Computed values

We ran r2SCAN on CeHf2O6 (Pca21) and found that its volume is 12.0 Å³/atom.
When CsSr2Nb3O10 (P4/mmm) is calculated with the Wannier-Mott model (on r2SCAN's masses and permittivity), the radius of the exciton by the Wannier-Mott model is 6.3 Å and the binding energy of the exciton by the Wannier-Mott model is 0.266 eV.
We ran HSE06 on HfLi$_2$N$_2$ (P-3m1) and found that its computed least direct gap is 3.86 eV.
When In$_3$Ni$_2$ (P-3m1) is calculated with r2SCAN, the formation energy is -0.22 eV/atom. Experiment gives it a formation enthalpy of -104 kJ/mol (at 298 K).